Simulation summary

WSn2S6 (space group C2/m, no. 12)
functional: MS-B86bl
density of states within about 0.2 eV of the Fermi energy: 0.523 states/eV per atom

Na2SrSe2 (space group P-3m1, no. 164), under biaxial strain of +2% in the (11-20) plane, other dimensions fixed
functional: r2SCAN
mh* (harmonic average over directions): 0.766 m_e
ΔE vs. the undeformed cell: 5.248 meV per atom
half-trace of the in-plane stress tensor (compression negative): 1.490 GPa

Hf2C (space group P-3m1, no. 164), keeping the Nb2C lattice
functional: MS1
density of states within about 0.2 eV of the Fermi energy: 0.498 states/eV per atom
average Fermi velocity: 3.658 10⁵ m/s

SrCa7Ni4 (space group P1), +4.5% biaxial strain in the (100) plane
functional: r2SCAN
longest center-to-vertex distance in the Ni coordination polyhedron: 2.317 angstrom
relative change in the (100) interplanar spacing: -2.913 %

SrPbO3 (space group Imma)
functional: r2SCAN
me*: 0.42 m_e

NpAu2Ge2 (space group I4/mmm, no. 139)
functional: SevenNet-l3i5 (machine-learned potential)
remark: not the ground state
mean atomic volume: 20 Å³/atom

VCrIr6 (space group P4/mmm, no. 123)
functional: HSE06
ΔHf: -0.4 eV per atom

C34H44 (space group P-1)
functional: rVV10
remark: doubtful: the cell isn't fully relaxed
me*: 4.32 m_e

PtN2O2 (space group R-3m, no. 166), uniaxially strained by +2.4% along [1-100]
functional: HSE06+D3(BJ)
calculated Eg^dir: 3.712 eV
optical transition energy (median): 6.984 eV

ScCuP2Se6 (space group P-31c), on the lattice of ScAgP2Se6
functional: r²SCAN+D3(BJ)
calculated E_gap: 1.0 eV

La5ScSb6 (space group C2/m, no. 12)
functional: PBEsol
mean atomic volume: 32 Å³/atom

Hg3Bi2S2Cl8 (space group C2/m)
functional: r²SCAN+D4
mh* (harmonic average over directions): 1.598 m_e

TaW2Ru (space group Fm-3m)
functional: r2SCAN
density of states within about 0.2 eV of the Fermi energy: 0.769 states/eV per atom
average Fermi velocity: 3.861 10⁵ m/s

TaAg8 (space group I4/mmm, no. 139), at 8 GPa
functional: rMS-RPBEl
density of states within about 0.2 eV of the Fermi energy: 0.381 states/eV per atom

BaAgPO4 (space group I-4, no. 82)
functional: SevenNet-0 (machine-learned potential)
mean atomic volume: 20 Å³/atom

NO2 (space group P-1, no. 2)
functional: HSE06+D3
mean atomic volume: 14 Å³/atom
measured: NO2 (P21/c): volume 13.54 Å³/atom (228 K, diffraction)

La2AuHgSi2 (space group P-6m2)
functional: r2SCAN
density ρ: 8.362 g/cm^3
average nearest-neighbor distance: 2.777 angstrom
a-axis length: 4.374 angstrom
cell parameter along the c axis: 8.769 angstrom
⟨d⟩ from the Hg site to its 3 NNs: 2.525 angstrom

CdSr2RhO5 (space group Immm, no. 71)
functional: PBEsol
density of states within about 0.2 eV of the Fermi energy: 0.317 states/eV per atom

YGe3 (space group Cmcm, no. 63)
functional: AM05
density of states within about 0.2 eV of the Fermi energy: 0.315 states/eV per atom

BaBe2NiB2O6F2 (space group P-3, no. 147)
functional: HSE06
remark: doubtful: two programs disagree under PBEsol
calculated E_gap: 5.9 eV

ordered In0.6Sc0.4N (space group C2/m, no. 12)
functional: AK13
mh* (harmonic average over directions): 0.524 m_e

C12H4I4Se2S4 (space group P-1, no. 2)
functional: BEEF-vdW
mean atomic volume: 21 Å³/atom

FeAu5Ag2 (space group I4/mmm)
functional: SevenNet-0 (machine-learned potential)
remark: without LO-TO splitting
highest phonon wavenumber at q = 0 (without LO–TO splitting): 134 cm⁻¹

B4NP2As (space group P3m1, no. 156)
functional: GFN1-xTB (tight binding)
mean atomic volume: 11 Å³/atom